Computed values

monoclinic Al1 As2 Ga2 In1 Sb2 [Cm] (uniaxially strained by -3% along [001]) was studied in HSE06 hybrid DFT, where its lattice constant a equals 14.13 Å, its lattice constant b equals 4.308 Å, its lattice constant c equals 7.170 Å, its density equals 5.217 g/cm³, its mean distance to the nearest neighbour equals 2.520 Å and its shortest distance from Al to its first shell of neighbours equals 2.458 Å. Within HSE06 hybrid DFT, ZnSiN2 [I-42d] (+1% biaxial strain in the (110) plane) is found to have a lattice constant a of 4.457 Å, a lattice constant c of 8.371 Å, a density of 4.853 g/cm³, a mean distance to the nearest neighbour of 1.824 Å, a shortest distance from Si to its first shell of neighbours of 1.750 Å and a longest distance from Si to its first shell of neighbours of 1.754 Å. Within r2SCAN meta-GGA, tetragonal Co2 Cs1 P2 [I4/mmm] (uniaxially strained by +1.6% along [001]) is found to have a lattice constant a of 3.661 Å, a lattice constant c of 14.83 Å, a density of 5.227 g/cm³, a mean distance to the nearest neighbour of 2.469 Å, a shortest distance from P to its first shell of neighbours of 2.183 Å and a longest distance from P to its first shell of neighbours of 2.183 Å. Within r2SCAN meta-GGA, tetragonal Al3 Ga1 In4 Sb8 [P-4m2] is found to have a lattice constant a of 4.494 Å, a lattice constant c of 25.43 Å, a density of 5.120 g/cm³ and a mean distance to the nearest neighbour of 2.722 Å. Within r2SCAN meta-GGA, La3SnO [Pm-3m] is found to have a lattice constant a of 5.060 Å, a density of 7.066 g/cm³, a mean distance to the nearest neighbour of 2.740 Å and a mean distance from O to its 6 nearest neighbours of 2.530 Å. tetragonal Al1 As5 Ga2 In2 [I-4m2] (+1.6% (001) biaxial strain) was studied in HSE06 hybrid DFT, where its lattice constant a equals 4.196 Å, its lattice constant c equals 28.91 Å, its density equals 5.029 g/cm³, its mean distance to the nearest neighbour equals 2.522 Å, its shortest distance from Ga to its first shell of neighbours equals 2.498 Å and its longest distance from Ga to its first shell of neighbours equals 2.504 Å. In the lab, unstrained I (orthorhombic, Cmce) shows a density of 4.94 g/cm³ (293 K). I [P2/c] (+2% biaxial strain in the (001) plane) was studied in rVV10, where its lattice constant a equals 4.530 Å, its lattice constant b equals 4.809 Å, its lattice constant c equals 8.774 Å, its density equals 4.910 g/cm³, its mean distance to the nearest neighbour equals 3.003 Å and its shortest distance from I to its first shell of neighbours equals 3.003 Å. When Sb2Se3 (Pnma) is measured, a = 11.788, b = 3.979, c = 11.635 Å (300 K, powder XRD, on the paper's own axes). When unstrained Sb2Se3 (orthorhombic, Pnma) is measured, the density is 5.81 g/cm³ (298 K). Within HSE06+D3, antimonselite (antimony(III) selenide) (-1% (100) biaxial strain) is found to have a lattice constant a of 12.20 Å, a lattice constant b of 3.924 Å, a lattice constant c of 11.43 Å, a density of 5.833 g/cm³, a mean distance to the nearest neighbour of 2.625 Å and a shortest distance from Se to its first shell of neighbours of 2.584 Å. Within r2SCAN meta-GGA, trigonal Al4 As1 B2 P5 [P3m1] is found to have a lattice constant a of 3.681 Å, a lattice constant c of 18.41 Å, a density of 2.763 g/cm³ and a mean distance to the nearest neighbour of 2.200 Å. tetragonal Hg1 Pb1 Se2 [P-4m2] (+1% (110) biaxial strain) was studied in HSE06 hybrid DFT, where its lattice constant a equals 4.555 Å, its lattice constant c equals 6.689 Å, its density equals 6.771 g/cm³, its mean distance to the nearest neighbour equals 2.768 Å, its shortest distance from Se to its first shell of neighbours equals 2.704 Å and its longest distance from Se to its first shell of neighbours equals 2.957 Å. Within r2SCAN meta-GGA, InBiO4 [Cmmm] is found to have a lattice constant a of 6.795 Å, a lattice constant b of 7.052 Å, a lattice constant c of 3.346 Å, a density of 8.032 g/cm³, a mean distance to the nearest neighbour of 2.102 Å and a shortest distance from O to its first shell of neighbours of 2.059 Å. tetragonal Cd2 Hg1 Mg1 Te4 [P-42m] (pressure: 3 GPa) was studied in HSE06 hybrid DFT, where its lattice constant a equals 6.388 Å, its lattice constant c equals 6.412 Å, its density equals 6.094 g/cm³, its mean distance to the nearest neighbour equals 2.752 Å, its shortest distance from Mg to its first shell of neighbours equals 2.733 Å and its longest distance from Mg to its first shell of neighbours equals 2.733 Å. Within r2SCAN meta-GGA, trigonal Al2 Ga1 P3 [P3m1] (pressure: 2 GPa) is found to have a lattice constant a of 3.838 Å, a lattice constant c of 9.396 Å, a density of 3.002 g/cm³, a mean distance to the nearest neighbour of 2.349 Å, a shortest distance from P to its first shell of neighbours of 2.348 Å and a longest distance from P to its first shell of neighbours of 2.354 Å. Experiment gives unstrained Ag1 Ti2 (MoSi2 type (C11b), I4/mmm) a = 2.96, c = 11.85 Å (converted to the accepted unit cell). tetragonal Ag1 Ti2 [I4/mmm] (uniaxially strained by -0.5% along [001]) was studied in r2SCAN meta-GGA, where its lattice constant a equals 2.948 Å, its lattice constant c equals 11.78 Å, its density equals 6.602 g/cm³, its mean distance to the nearest neighbour equals 2.827 Å, its shortest distance from Ti to its first shell of neighbours equals 2.790 Å and its longest distance from Ti to its first shell of neighbours equals 2.948 Å. Within r2SCAN meta-GGA, monoclinic Ag1 F4 Mg1 [P21/c] is found to have a lattice constant a of 5.490 Å, a lattice constant b of 4.934 Å, a lattice constant c of 5.519 Å, a density of 4.763 g/cm³, a mean distance to the nearest neighbour of 2.015 Å and a β of the conventional cell of 103.8 °. rhombohedral Ga1 La4 Mg3 [R-3m] (uniaxially strained by -1.5% along [1-100]) was studied in r2SCAN meta-GGA, where its lattice constant a equals 5.482 Å, its lattice constant c equals 27.24 Å, its density equals 4.856 g/cm³, its mean distance to the nearest neighbour equals 3.293 Å, its shortest distance from Mg to its first shell of neighbours equals 3.272 Å and its longest distance from Mg to its first shell of neighbours equals 4.026 Å.